ZrIr$_4$S$_8$ [P$\bar{3}$m1] by r2SCAN+rVV10 → calculated minimum direct energy gap 0.24 eV
AlTe [P6$_3$/mmc] by r2SCAN+rVV10 → calculated minimum direct energy gap 2.24 eV
tetragonal HgBeTe₂ [No. 122] by hybrid DFT (HSE06) → calculated minimum direct energy gap 1.91 eV, calculated E$_g$^SOC 1.60 eV
LiInGe$_2$P$_4$ [I$\bar{4}$] by hybrid DFT (HSE06) → calculated minimum direct energy gap 2.00 eV, density ρ 3.79 g/cm^3, E$_{hull}$ (compound itself excluded from the hull) 8 meV atom⁻¹
Cr$_2$W$_2$O$_9$ [R$\bar{3}$c] by hybrid DFT (HSE06) → calculated minimum direct energy gap 2.87 eV
NiRuCl$_6$ [R$\bar{3}$] by r2SCAN+U+rVV10 → calculated minimum direct energy gap 0.28 eV
GeW2O7 [P-1] by r2SCAN+U+rVV10 → calculated minimum direct energy gap 1.70 eV
CsClO$_4$ [P4/n] by hybrid DFT (HSE06) → calculated minimum direct energy gap 7.91 eV
WMoO$_2$Cl$_4$ [C2/m] by r2SCAN+U+rVV10 → calculated minimum direct energy gap 2.65 eV
VSe [P63/mmc] by r2SCAN+rVV10 → calculated minimum direct energy gap 1.42 eV
ZnSb2O6 [P42/mnm] by hybrid DFT (HSE06) → calculated minimum direct energy gap 2.77 eV; vs measured: band gap = 3.38 eV (tri-rutile, single crystal, optical absorption)
CdZnSnSbAsTe [P3m1] by r2SCAN+rVV10 → calculated minimum direct energy gap 0.15 eV